Simulation summary

* tetragonal KTi2TaO6 (P4mm), external pressure of 10 GPa: GGA-PBE (remark: not the ground state) volume per atom 11.9 A^3/atom
* trigonal PtNiAl3 (P3m1): PET-OMat-S (machine-learned potential) bulk elastic modulus 140 GPa
* 15R-SiC (R3m), -1% biaxial strain in the (0001) plane: r2SCAN meta-GGA (remark: without LO-TO splitting) highest Γ-point phonon frequency 956 1/cm; vs measured: unstrained SiC (15R, R3m): highest zone-centre phonon = 965 cm⁻¹ (Raman)
* tetragonal La2AlRuO6 (P4/mmm): GGA-PBEsol DOS near E_F (about ±0.2 eV) 0.345 states/eV per atom
* rhombohedral Co2Ni2Pd (R-3m), using the Co2Ni2Cu cell parameters: GGA-PBEsol theoretical electronic band gap 0.00 eV
* YVO4 (I41/amd): GGA-PBEsol (remark: without LO-TO splitting) highest Γ-point phonon frequency 901 1/cm; vs measured: highest zone-centre phonon = 891 cm⁻¹ (powder, FT-Raman)
* rhombohedral InAlO3 (R3c), (10-10) plane strained biaxially by +0.5%: SevenNet-0 (machine-learned potential) volume per atom 10.6 A^3/atom
* titanium(IV) oxide (anatase): GGA-PBE (remark: without LO-TO splitting) highest Γ-point phonon frequency 601 1/cm; vs measured: highest zone-centre phonon = 639 cm⁻¹ (anatase, powder, Raman)